crystal; symmetry; system; functional; remark; result; expt.
Pt3PdFe4; P4mm, No. 99; -; PBEsol+DMFT; -; theoretical band-gap energy 0.00 eV; -
In3GeBi; P21/m, No. 11; -; LDA; doubtful; electronic DOS in a window of about ±0.2 eV centered on the Fermi energy 0.463 states/eV per atom; -
cadmium silicon phosphide chalcopyrite; -; -; TASK; -; theoretical lowest direct bandgap 2.112 eV; smallest direct gap 2.71 eV (300 K, reflectance spectra)
Ta2Nb9; C2/m; +4.5% uniaxial strain along [001]; LDA; -; electronic DOS in a window of about ±0.4 eV centered on the Fermi energy 1.375 states/eV per atom; -
Zr4RuCo; I422, No. 97; -; PET-OMat-S (machine-learned potential); -; lowest optical phonon frequency at Γ (imaginary shown as negative) 82.83 cm-1; -
C10H4N2S2; P-1; -; rVV10; doubtful; electron effective mass 2.06 mₑ; -
fcc silver; -; +0.75% biaxial strain in the (111) plane; MACE-MPA-0 (machine-learned potential); -; volume per atom 18.2 Å3/atom; unstrained Ag (Fm-3m): volume 16.87 Å³/atom (diffraction)
ordered CdS0.6Te0.4; Imm2, No. 44; +0.75% biaxial strain in the (010) plane; PBEsol; doubtful: the gap is so narrow that the bands may be inverted; electron effective mass 0.06 mₑ; -
Cu2CdSiTe4; Ama2, No. 40; +4.5% shear strain between [100] and [010]; HSE06; -; theoretical band-gap energy 1.22 eV; -
SrPbZn2Cl8; I-4, No. 82; -; PBEsol; doubtful; electron effective mass 1.10 mₑ; -
ordered Mg0.125Zn0.875O; Cm, No. 8; +0.8% biaxial strain in the (100) plane; PBEsol; -; volume per atom 11.9 Å3/atom; -
La6C2InSb; Fm-3m; -; PBEsol; -; "electronic DOS in a window of about ±0.2 eV centered on the Fermi energy 0.586 states/eV per atom; Hill shear modulus 40.89 GPa; Young's modulus (Voigt–Reuss–Hill average) 101.3 GPa; elastic tensor component C11 132.0 GPa; elastic tensor component C12 30.99 GPa; elastic tensor component C44 35.49 GPa"; -
hexagonal gadolinia; P-3m1, No. 164; -0.8% biaxial strain in the (11-20) plane; PBEsol; -; theoretical band-gap energy 3.02 eV; unstrained Gd2O3 (cubic, Ia-3): band gap 5.4 eV
Ga2ScB2N5; R3m, No. 160; -; PET-MAD-S 1.6 (machine-learned potential); -; lowest optical phonon frequency at Γ (imaginary shown as negative) -48.20 cm-1; -
Gd2Cu2S5; P42/m; -; PBEsol; -; heat of formation -1.19 eV/atom; -
Ca2MgHgSb4; I-4m2; -; HSE06; doubtful: the k-mesh, or the interpolation on it, may be too coarse; electronic DOS in a window of about ±0.2 eV centered on the Fermi energy 0.095 states/eV per atom; -